Benchmark for ZnAs (Pbca)

Lattice thermal conductivity at 300 K
- calculated, Boltzmann equation in PET-MAD, on a structure that the potential relaxed and DFT didn't, by the Boltzmann equation in a learned potential: 3.34 W/(m K)
- experiment: 2 W/(m K) (thermal conductivity, 295 K, total conductivity measured at 2-400 K)